According to PET-OMat-S (machine-learned potential), WC-type NbN (under biaxial strain of -1.2% in the (10-10) plane) has a volume per atom of 10.9 Å^3/atom. Measurements on unstrained NbN (P-6m2) find a volume of 10.44 Å³/atom (diffraction).
According to PBE, SrSnHfZrO6 (R3m) has a minimum optical phonon frequency ω_min at the Γ point (imaginary modes negative) of -107.6 cm⁻¹.
According to optB86b-vdW, WPCl (P-6m2) (at 2 GPa) has an electronic density of states near the Fermi level (within about 0.2 eV) of 0.630 states/eV per atom.
According to PBE, the Ni-Cu-Sn compound Ni3Cu3Sn2 (Pm) (at a pressure of 3 GPa) has an electronic density of states near the Fermi level (within about 0.2 eV) of 0.502 states/eV per atom.
At the revPBE+D3(BJ) level, cubic LaAlO3 (remark: without LO-TO splitting) shows a highest phonon wavenumber at q = 0 (without LO–TO splitting) of 684 cm⁻¹.
At the r2SCAN level, the Ag-Au-Sn compound AgAu2Sn (Pmm2) (under uniaxial strain of +1.2% in the [010] direction) shows a volume per atom of 19.0 Å^3/atom.
According to PBEsol, hcp Mg (under biaxial strain of -1.5% in the (10-10) plane) (remark: without LO-TO splitting) has a highest phonon wavenumber at q = 0 (without LO–TO splitting) of 276 cm⁻¹. Experimentally, unstrained Mg (hcp, P63/mmc) has a highest zone-centre phonon of 7.23 THz (290 K, Γ3+ mode, from force-constant fit to measured phonon data).
At the optB88-vdW level, WS3 (tungsten sulfide) (Pm-3m) (under biaxial strain of -2.4% in the (111) plane) shows a volume per atom of 25.3 Å^3/atom.